According to HSE06+D3(BJ), O-site P (PO) (site 2 of 3) in sulfur trioxide (SO3) (P21/c, No. 14) (sublattice concentration 1/24) has a calculated largest spacing between adjacent energy levels near the Fermi level of 2.494 eV, a calculated energy separation between the highest filled and lowest empty states of 2.494 eV, a net magnetic moment of the simulation cell (spin only) of 1 μB and a highest spin moment of any atom of 0.430 μB. At the hybrid DFT (HSE06) level, a neutral interstitial Cu atom (Cu_{i}) in orthorhombic antiperovskite Ba3OSi (40-site supercell) shows a calculated largest spacing between adjacent energy levels near the Fermi level of 0.429 eV, a net magnetic moment of the simulation cell (spin only) of 1 μB and a highest spin moment of any atom of 0.021 μB. As measured, undoped Ba3OSi (orthorhombic inverse perovskite, Pnma) has a band gap of 0.62 eV (ceramic, 300 K, diffuse reflectance). At the DFT (PBEsol) level, Al-site Hg (HgAl) (site 2 of 2) in Al2GaN5Sc2 (R3m, No. 160) (sublattice concentration 1/8) shows a calculated largest spacing between adjacent energy levels near the Fermi level of 0.842 eV and a calculated energy separation between the highest filled and lowest empty states of 0.000 eV. At the r2SCAN0 level, Sn-site Ti (TiSn) in Se4SnZn2 (I-42m, No. 121) (sublattice concentration 1/5) shows a calculated largest spacing between adjacent energy levels near the Fermi level of 3.295 eV and a calculated energy separation between the highest filled and lowest empty states of 3.295 eV. According to r2SCAN+D3(BJ)-ATM, Se-site Sb (SbSe) in a sheet of ordered SnS1.5Se0.5 (sublattice concentration 1/6) has a calculated largest spacing between adjacent energy levels near the Fermi level of 0.508 eV and a calculated energy separation between the highest filled and lowest empty states of 0.508 eV. At the hybrid DFT (HSE06) level, orthorhombic CaHfO3 (Pnma) shows a calculated largest spacing between adjacent energy levels near the Fermi level of 6.146 eV and a calculated energy separation between the highest filled and lowest empty states of 6.146 eV. At the DFT (r2SCAN) level, a neutral O vacancy (VO) (next to 2 Al and 1 Te) in Al2CoO8Te (Cmmm, No. 65) (24-site supercell) shows a calculated largest spacing between adjacent energy levels near the Fermi level of 0.311 eV. According to DD-r2SCANH, tetradymite (Bi2Te2S) (R-3m) has a calculated largest spacing between adjacent energy levels near the Fermi level of 0.791 eV and a calculated energy separation between the highest filled and lowest empty states of 0.791 eV. As measured, it has a band gap of 0.22 eV (polycrystal, from the Seebeck coefficient against temperature). According to hybrid DFT (HSE06), B-site O (OB) (5-fold site) in magnesium tetraboride (MgB4) (Pnma, No. 62) (sublattice concentration 1/32) has a calculated largest spacing between adjacent energy levels near the Fermi level of 0.772 eV and a calculated energy separation between the highest filled and lowest empty states of 0.000 eV. According to BLYP+D3(BJ), copper(I) dicyanamide (CuC2N3) (Cmcm, No. 63) has a calculated largest spacing between adjacent energy levels near the Fermi level of 2.279 eV and a calculated energy separation between the highest filled and lowest empty states of 2.279 eV. At the PBEsol0 level, Y on the Ra site in tetragonal radium aluminum telluride RaAl2Te4 (#97) (1/4 substitution) shows a calculated largest spacing between adjacent energy levels near the Fermi level of 1.737 eV and a calculated energy separation between the highest filled and lowest empty states of 0.000 eV. According to DSH, Sn-site Mn (MnSn) in rutile tin dioxide (sublattice concentration 1/8) has a calculated largest spacing between adjacent energy levels near the Fermi level of 3.772 eV, a calculated energy separation between the highest filled and lowest empty states of 3.772 eV, a net magnetic moment of the simulation cell (spin only) of 3 μB and a highest spin moment of any atom of 3.086 μB. Measurements on undoped SnO2 (P42/mnm) find a band gap of 3.5 eV (approximate). According to MS-B86bl, Zn-site Sc (ScZn) in zinc gallate spinel (sublattice concentration 1/8) has a calculated largest spacing between adjacent energy levels near the Fermi level of 2.787 eV and a calculated energy separation between the highest filled and lowest empty states of 0.000 eV. At the TASK level, Al2Ga2MgO8Zn (Imm2, No. 44) shows a calculated largest spacing between adjacent energy levels near the Fermi level of 5.482 eV and a calculated energy separation between the highest filled and lowest empty states of 5.482 eV. According to hybrid DFT (HSE06), Cd2HgSe2Te (P3m1, No. 156) has a calculated largest spacing between adjacent energy levels near the Fermi level of 0.420 eV and a calculated energy separation between the highest filled and lowest empty states of 0.420 eV. At the BEEF-vdW level, MgCd3Zn2O6 (R3) shows a calculated largest spacing between adjacent energy levels near the Fermi level of 0.534 eV and a calculated energy separation between the highest filled and lowest empty states of 0.534 eV.